Calculated properties

compound; symmetry; system; method; remark; result; observed
TiW5; P-3m1; -; LAK; -; enthalpy of formation -0.03 eV/atom; -
WPtCd; P4/nmm; (001)-plane biaxial strain: +3%; HSE06; -; computed E_gap 0.00 eV; -
NaLaIn2Br6; R3; -; PET-OMAD-S (machine-learned potential); without LO-TO splitting; highest-frequency Γ mode without LO–TO splitting 145 cm⁻¹; -
HfO2; Pca21; -; r²SCAN0; -; computed Eg (direct) 7.443 eV; HfO2 (monoclinic, P21/c): smallest direct gap 5.61 eV (powder, 300 K, diffuse reflectance)
ZnTlAlS3Te; P1; -; PBEsol; -; "shear sound speed (polycrystalline) 1.930 km s⁻¹; Debye temperature ΘD from the average sound velocity 220.5 K"; -
CsLiMnTe2; I-4m2; -; PBEsol+SOC; not the ground state; "largest on-site spin moment 4.240 Bohr magnetons; largest magnitude of the atomic orbital moment μL 0.037 Bohr magnetons"; -
CsYSeTe; R3m; -; PET-OMat-S (machine-learned potential); -; volume 36.4 Å³/atom; -
PdIn2; P4/mmm; -; PBEsol; -; volume 20.8 Å³/atom; -
ordered Hg0.5Zn0.5SnTe2; C2/m; -; PET-MAD-S 1.6 (machine-learned potential); -; "GH 15.28 GPa; E_Hill 41.06 GPa; Poisson's ratio (Voigt–Reuss–Hill average) 0.343; aggregate compressional wave velocity VP 2.967 km s⁻¹; shear sound speed (polycrystalline) 1.449 km s⁻¹; Debye temperature ΘD from the average sound velocity 157.9 K"; -
CsLiCl2; P4/nmm; -; HSE06@PBE; -; computed E_gap 6.46 eV; -
BaCaPdCd; R3m; -; HSE06; -; lowest ω_opt(Γ) (< 0 if imaginary) 57.91 cm⁻¹; -
RhClI2; C2/m; -; rVV10; -; electron effective mass m* 0.92 m0; -
CaSnS2; P4/mmm; -; PET-OMat-S (machine-learned potential); -; volume 24.3 Å³/atom; -
Ti4GaPb; P-6m2; -; HSE03; without LO-TO splitting; highest-frequency Γ mode without LO–TO splitting 305 cm⁻¹; -
HfFeS2; P-31m; -; optPBE-vdW; "not the ground state; doubtful: the cell and its end members may not have kept one structure"; E_mix (ref. HfS and FeS, both P63/mmc) -3.693 meV atom⁻¹; -
MgLu3O; Pm-3m; using the MgLa3O cell parameters; r2SCAN; -; "average nearest-neighbor distance ⟨dNN⟩ 2.774 Å; mean bond length between the Lu site and its 2 nearest neighbours 2.562 Å"; -